Simulation summary

TaWTi (P3m1)
functional: PBE
ρ: 13.01 g/cm³
mean nearest-neighbour (NN) spacing: 2.706 Å
length of lattice vector a: 3.073 Å
c lattice constant: 6.442 Å
mean distance between the titanium site and the 12 closest atoms: 2.947 Å

Bi1 Cr2 O6 Tl1 (Pmm2)
functional: r²SCAN
ρ: 7.870 g/cm³
mean nearest-neighbour (NN) spacing: 1.967 Å
length of lattice vector a: 3.589 Å
unit-cell parameter b: 7.607 Å
c lattice constant: 4.740 Å
mean distance between the chromium site and the 6 closest atoms: 2.083 Å

YScAuGa (P42/mmc)
functional: PBEsol
ρ: 8.086 g/cm³
mean nearest-neighbour (NN) spacing: 2.990 Å

Ge1 Hg1 Mg2 O4 (R3m)
functional: PBE
ρ: 5.600 g/cm³
mean nearest-neighbour (NN) spacing: 2.086 Å
length of lattice vector a: 3.118 Å
c lattice constant: 40.77 Å
mean distance between the mercury site and the 6 closest atoms: 2.998 Å

Mg1 Se2 Zn1 (P3m1)
functional: PBEsol
ρ: 4.234 g/cm³
mean nearest-neighbour (NN) spacing: 2.476 Å
length of lattice vector a: 4.087 Å
c lattice constant: 6.713 Å
mean distance between the selenium site and the 4 closest atoms: 2.508 Å

B2 N3 Sc1 (P6_3/mmc)
functional: rev-vdW-DF2
ρ: 3.618 g/cm³
mean nearest-neighbour (NN) spacing: 1.840 Å
length of lattice vector a: 2.575 Å
c lattice constant: 17.36 Å
mean distance between the scandium site and the 6 closest atoms: 2.436 Å

Co1 Fe1 Ni3 Pt3 (P-4m2)
functional: PBEsol
ρ: 14.61 g/cm³
mean nearest-neighbour (NN) spacing: 2.557 Å
length of lattice vector a: 3.667 Å
c lattice constant: 7.403 Å
mean distance between the iron site and the 12 closest atoms: 2.639 Å

NaCl-type HfC, (001)-plane biaxial strain: +1%
functional: PBEsol
ρ: 12.75 g/cm³
mean nearest-neighbour (NN) spacing: 2.293 Å
shortest C nearest-neighbour distance: 2.293 Å
maximum first-shell bond length around carbon: 2.326 Å
strain perpendicular to the (001) plane: -0.401 %
measured: unstrained HfC (cubic, Fm-3m): density 12.76 g/cm³ (theoretical density)

Ge1 Sn1 (R-3m)
functional: PBE
ρ: 5.230 g/cm³
mean nearest-neighbour (NN) spacing: 2.662 Å
length of lattice vector a: 4.391 Å
c lattice constant: 21.83 Å
mean distance between the tin site and the 4 closest atoms: 2.771 Å

MnFeNi (P3m1)
functional: LDA
ρ: 9.465 g/cm³
mean nearest-neighbour (NN) spacing: 2.350 Å
length of lattice vector a: 2.406 Å
c lattice constant: 5.929 Å
mean distance between the nickel site and the 12 closest atoms: 2.435 Å

Cr3 Hf1 N5 Zr1 (Imm2)
functional: PBE
ρ: 8.016 g/cm³
mean nearest-neighbour (NN) spacing: 2.126 Å
length of lattice vector a: 3.110 Å
unit-cell parameter b: 4.393 Å
c lattice constant: 15.04 Å
mean distance between the chromium site and the 6 closest atoms: 2.148 Å

Pd2Fe3 (R-3m)
functional: PBE
ρ: 9.257 g/cm³
mean nearest-neighbour (NN) spacing: 2.580 Å
length of lattice vector a: 2.742 Å
c lattice constant: 31.45 Å
mean distance between the iron site and the 12 closest atoms: 2.669 Å

Cr2 Mo1 O9 (P4/mmm)
functional: PBE
ρ: 3.775 g/cm³
mean nearest-neighbour (NN) spacing: 1.830 Å
length of lattice vector a: 3.706 Å
c lattice constant: 11.02 Å
mean distance between the chromium site and the 6 closest atoms: 1.834 Å

Hf1 Pd1 Ru1 Si2 (I-4m2)
functional: PBEsol
ρ: 9.724 g/cm³
mean nearest-neighbour (NN) spacing: 2.454 Å
length of lattice vector a: 3.901 Å
c lattice constant: 9.925 Å
mean distance between the palladium site and the 4 closest atoms: 2.368 Å

Ca1 Ge1 Mg5 O2 Sn1 (Amm2)
functional: PBEsol
ρ: 3.860 g/cm³
mean nearest-neighbour (NN) spacing: 2.321 Å
length of lattice vector a: 4.297 Å
unit-cell parameter b: 8.841 Å
c lattice constant: 8.718 Å
mean distance between the magnesium site and the 2 closest atoms: 2.152 Å

O4 Si1 Ti1 (F-43m)
functional: PBEsol
ρ: 1.893 g/cm³
mean nearest-neighbour (NN) spacing: 1.651 Å
length of lattice vector a: 7.889 Å
mean distance between the titanium site and the 4 closest atoms: 1.794 Å

zinc-blende CdTe (F-43m), (001)-plane biaxial strain: +2.4%
functional: PBE
ρ: 5.413 g/cm³
mean nearest-neighbour (NN) spacing: 2.883 Å
shortest Cd nearest-neighbour distance: 2.883 Å
maximum first-shell bond length around cadmium: 2.883 Å
strain perpendicular to the (001) plane: -3.168 %
measured: unstrained CdTe (cubic, F-43m): density 5.86 g/cm³

Sb (I4_1/amd)
functional: PBEsol
ρ: 7.170 g/cm³
mean nearest-neighbour (NN) spacing: 3.102 Å
length of lattice vector a: 6.004 Å
c lattice constant: 3.129 Å
mean distance between the antimony site and the 8 closest atoms: 3.286 Å
measured: Sb (α, R-3m): density 6.68 g/cm³

cubic SrZrO3 (Pm-3m)
functional: PBE
ρ: 5.173 g/cm³
mean nearest-neighbour (NN) spacing: 2.261 Å
length of lattice vector a: 4.176 Å
mean distance between the strontium site and the 12 closest atoms: 2.953 Å
measured: density 5.48 g/cm³ (cubic perovskite, pycnometry), a = 4.154 Å (cubic perovskite)

Co9 Ni2 Pt1 (P4/mmm)
functional: PBEsol
ρ: 10.77 g/cm³
mean nearest-neighbour (NN) spacing: 2.449 Å
length of lattice vector a: 3.521 Å
c lattice constant: 10.48 Å
mean first-shell distance at the Co site: 2.541 Å

Pt5IrGe2Si (Pm)
functional: PBE
ρ: 15.88 g/cm³
mean nearest-neighbour (NN) spacing: 2.449 Å
unit-cell parameter b: 3.727 Å
c lattice constant: 6.495 Å
mean distance between the iridium site and the 4 closest atoms: 2.467 Å

Ag1 Br6 Li2 Sb1 (Fm-3m)
functional: r²SCAN
ρ: 3.542 g/cm³
mean nearest-neighbour (NN) spacing: 2.991 Å
length of lattice vector a: 11.07 Å
mean distance between the lithium site and the 12 closest atoms: 3.913 Å

C6 Cs2 Li1 Mn1 N6 (Fm-3m), ε_[110] = -3%, uniaxial
functional: PBE
ρ: 2.612 g/cm³
mean nearest-neighbour (NN) spacing: 1.605 Å
shortest N nearest-neighbour distance: 1.177 Å
maximum first-shell bond length around nitrogen: 1.178 Å
average strain perpendicular to the loading direction: 1.470 %

S2 Se1 Zn3 (P2/m)
functional: PBEsol
ρ: 5.451 g/cm³
mean nearest-neighbour (NN) spacing: 2.407 Å
length of lattice vector a: 6.478 Å
unit-cell parameter b: 3.589 Å
c lattice constant: 8.893 Å
angle between the a and c axes of the conventional cell: 91.40 degrees

Ba2 Hf1 O6 Ta1 (P4/mmm)
functional: PBEsol
ρ: 8.737 g/cm³
mean nearest-neighbour (NN) spacing: 2.215 Å
length of lattice vector a: 4.104 Å
c lattice constant: 8.237 Å
mean distance between the hafnium site and the 6 closest atoms: 2.065 Å

PdTiN2 (P63/mmc)
functional: PBEsol
ρ: 7.442 g/cm³
mean nearest-neighbour (NN) spacing: 2.122 Å
length of lattice vector a: 3.021 Å
c lattice constant: 10.29 Å
mean distance between the palladium site and the 6 closest atoms: 2.271 Å

Ba1 O6 Pb1 Sn1 Ti1 (F-43m), ε_[001] = -1.2%, uniaxial
functional: PBE
ρ: 7.492 g/cm³
mean nearest-neighbour (NN) spacing: 2.166 Å
shortest O nearest-neighbour distance: 1.960 Å
maximum first-shell bond length around oxygen: 2.094 Å
average strain perpendicular to the loading direction: 0.337 %

Li3Ru3PdO8 (R-3m)
functional: r²SCAN
ρ: 6.144 g/cm³
mean nearest-neighbour (NN) spacing: 2.062 Å
length of lattice vector a: 6.014 Å
c lattice constant: 14.46 Å
mean distance between the ruthenium site and the 6 closest atoms: 2.073 Å

C2 Mn3 Pr1 (P6/mmm)
functional: PBE
remark: doubtful
ρ: 8.475 g/cm³
mean nearest-neighbour (NN) spacing: 2.156 Å
length of lattice vector a: 5.209 Å
c lattice constant: 2.750 Å
mean distance between the manganese site and the 4 closest atoms: 2.037 Å

Fe1 Mn1 O6 P2 (Cm)
functional: PBE
ρ: 2.866 g/cm³
mean nearest-neighbour (NN) spacing: 1.664 Å
length of lattice vector a: 6.469 Å
unit-cell parameter b: 5.666 Å
c lattice constant: 9.008 Å
angle between the a and c axes of the conventional cell: 109.4 degrees

orthorhombic Ni2Si
functional: PBEsol
ρ: 7.581 g/cm³
mean nearest-neighbour (NN) spacing: 2.301 Å
length of lattice vector a: 4.916 Å
unit-cell parameter b: 3.700 Å
c lattice constant: 7.008 Å
mean distance between the nickel site and the 13 closest atoms: 2.521 Å
measured: density 7.4 g/cm³ (300 K), a = 7.061, b = 4.992, c = 3.741 Å (orthorhombic Co2Si-type, 300 K, Pbnm setting, powder x-ray diffraction, on the paper's own axes)

Ag (Im-3m)
functional: PBE
ρ: 9.929 g/cm³
mean nearest-neighbour (NN) spacing: 2.862 Å
length of lattice vector a: 3.304 Å
mean distance between the silver site and the 8 closest atoms: 2.862 Å
measured: Ag (Fm-3m): density 10.5 g/cm³ (bulk)